First-principles data

vdW-DF3-opt2 run on ZrCo2P2 (P-3m1) (remark: without LO-TO splitting) finished: highest Γ-point phonon frequency = 408 cm⁻¹
DFT-PBEsol run on hexagonal MgNb2B6 (P6/mmm) finished: B_0 = 254 GPa
DFT-PBEsol run on monoclinic Cd2HgZnSe4 (Cm), -1.6% equibiaxial strain in (001) finished: lowest optical phonon frequency at Γ (imaginary shown as negative) = 20.91 cm⁻¹
PET-OMat-S (machine-learned potential) run on rhombohedral Y2VIr3 (R-3m) finished: lowest optical phonon frequency at Γ (imaginary shown as negative) = 77.45 cm⁻¹
hybrid DFT (HSE06) run on orthorhombic Sn2Pb3Si3 (Cmm2) finished: calculated band gap E_g = 0.0 eV
DFT (r2SCAN) run on trigonal LaAuZnAs2 (P3m1) (remark: without LO-TO splitting) finished: highest Γ-point phonon frequency = 183 cm⁻¹
HISS run on stannite Cu2ZnGeSe4 (I-42m), -1% biaxial strain in the (001) plane finished: calculated direct band gap = 1.451 eV, E_strain = 1.244 meV per atom, average in-plane stress (σ_xx + σ_yy)/2 (tensile > 0) = -0.921 GPa [measured: unstrained Cu2ZnGeSe4 (I-4): band gap 1.38 eV (powder, diffuse reflectance)]
PET-OMAD-S (machine-learned potential) run on orthorhombic VAl (Cmcm) finished: volume = 14 A^3/atom